Calculated properties

HSE06 predicts that Mn3O4 (I41/amd) has a μ_spin(Mn) of 4.05 μB. In the lab, it shows an ordered moment of 3.64 μB (hausmannite, for Mn, 4.7 K, octahedral B site). PBE+D3 gives MnBr2 (P-3m1) (remark: D3 may have made this false) a μ_spin(Mn) of 4.36 μB. In experiments on it, the ordered moment is 5 μB (CdI2 type, for Mn). AM05 gives B20 MnSi a μ_spin(Mn) of 0.85 μB. As measured, it has an ordered moment of 0.4 μB (B20, for Mn, approximate, helical ordered state). LAK gives full-Heusler Mn2VAl a μ_spin(Mn) of 3.55 μB and a μ_spin(V) of 2.23 μB. When it is measured, the ordered moment is 1.5 μB (L21, for Mn, 298 K, neutron powder diffraction) and the ordered moment is 0.9 μB (for V, by neutron diffraction). HSE06+D3 predicts that Sm2Mn3Sb4S12 (C2/m) (remark: D3 may have made this false; 4f moments left out) has a μ_spin(Mn) of 4.31 μB. vdW-DF-cx predicts that iseite (Mn2Mo3O8) has a μ_spin(Mn) of 3.87 μB and a μ_spin(Mo) of 0.01 μB. As measured, it has an ordered moment of 4.2 μB (for Mn, with the two Mn sites' moments constrained to be equal, at 2 K, by neutron diffraction, on a powder). B3LYP predicts that MnWO4 (P2/c) has a μ_spin(Mn) of 4.19 μB. When it is measured, the ordered moment is 4.5 μB (wolframite, monoclinic P2/c, for Mn, 9 K, neutron diffraction). revTPSS predicts that Heusler-type Mn3Si has a μ_spin(Mn) of 2.43 μB. Experiment gives it an ordered moment of 1.7 μB (DO3, for Mn, B site, neutron diffraction). r2SCAN+D3 gives MnPSe3 (R-3) (remark: D3 may have made this false) a μ_spin(Mn) of 4.38 μB. Experiment gives it an ordered moment of 4.67 μB (for Mn, give or take 0.15, at 15 K, by neutron total scattering, on a powder). vdW-DF3-opt2 gives hexagonal Mn5Si3 (P63/mcm) a μ_spin(Mn) of 2.29 μB. Experimentally, it has an ordered moment of 2.3 μB (for Mn, the largest of the sites' moments). PBEsol predicts that ilmenite-type MnTiO3 has a μ_spin(Mn) of 3.81 μB. In experiments on MnTiO3 (R-3), the ordered moment is 4.6 μB (for Mn, neutron diffraction). r2SCANh gives MnGa4 (Im-3m) a μ_spin(Mn) of 2.52 μB. Experimentally, it has an ordered moment of 0.8 μB (for Mn, at 1.5 K, by neutron powder diffraction, on a polycrystal).